{"formula": "cubic CuInAl4O8", "sg": "#216", "xc": "r2SCAN", "calculated energy band gap [eV]": 0.2}
{"formula": "rhombohedral PdPt", "sg": "#166", "xc": "PBEsol+SOC", "density of electronic states g(E) within roughly 0.2 eV on either side of the Fermi level [states/eV per atom]": 1.794}
{"formula": "hexagonal TiPt2Ga", "sg": "#194", "xc": "rev-vdW-DF2", "density of electronic states g(E) within roughly 0.2 eV on either side of the Fermi level [states/eV per atom]": 0.553}
{"formula": "orthorhombic Al2Ga2SbAs3", "sg": "#25", "case": "biaxially strained by +1.5% in the (001) plane", "xc": "GFN1-xTB (tight binding)", "remark": "without LO-TO splitting", "highest phonon wavenumber at q = 0 (without LO–TO splitting) [cm⁻¹]": 346}
{"formula": "tetragonal TiNbPt6", "sg": "#123", "case": "in the TiNbRu6 lattice", "xc": "PBEsol", "calculated energy band gap [eV]": 0.0}
{"formula": "tetragonal AgCd2InS4", "sg": "#121", "case": "biaxially strained by -4.5% in the (001) plane", "xc": "r2SCAN", "remark": "without LO-TO splitting", "highest phonon wavenumber at q = 0 (without LO–TO splitting) [cm⁻¹]": 324}
{"formula": "tetragonal LaNiGe2Sn", "sg": "#107", "case": "in the LaPtGe2Sn lattice", "xc": "r2SCAN", "⟨d_NN⟩ [Å]": 2.638, "⟨d⟩ from the Ni site to its 5 NNs [Å]": 2.486}
{"formula": "NbPd", "sg": "Pmma", "case": "on the lattice of VPd", "xc": "HISS", "calculated energy band gap [eV]": 0.0}
{"formula": "monoclinic PdTeO4", "sg": "#15", "xc": "PBEsol", "atomic volume [Å^3/atom]": 16}
{"formula": "ε-TaN", "sg": "#189", "xc": "r2SCAN+D3(BJ)+SOC", "density of electronic states g(E) within roughly 0.2 eV on either side of the Fermi level [states/eV per atom]": 0.086}
{"formula": "Ruddlesden-Popper Ba2SnO4", "sg": "#139", "case": "biaxially strained by -0.8% in the (001) plane", "measured": "unstrained Ba2SnO4 (I4/mmm): volume 16.17 Å³/atom (diffraction)", "xc": "r2SCAN", "atomic volume [Å^3/atom]": 16}
{"formula": "rhombohedral CaAgSCl", "sg": "#166", "xc": "rVV10", "atomic volume [Å^3/atom]": 23}
{"formula": "spinel MgV2O4", "sg": "Fd-3m", "case": "+1% biaxial strain in the (001) plane", "xc": "r2SCAN+D3(BJ)-ATM", "remark": "not the ground state", "net magnetization [μB/atom]": 0.6}
{"formula": "LaSb2O4I", "sg": "P4/mmm", "xc": "r2SCAN", "min. optical phonon freq. at Γ (imag. as negative) [cm⁻¹]": -37.20}
{"formula": "cubic Ca2AgSn", "sg": "#225", "xc": "HSE06", "density of electronic states g(E) within roughly 0.2 eV on either side of the Fermi level [states/eV per atom]": 0.351, "mean magnitude of the group velocity on the Fermi surface [10⁵ m/s]": 6.997}
{"formula": "ScZrRuCu", "sg": "F-43m", "xc": "revTPSS", "atomic volume [Å^3/atom]": 17}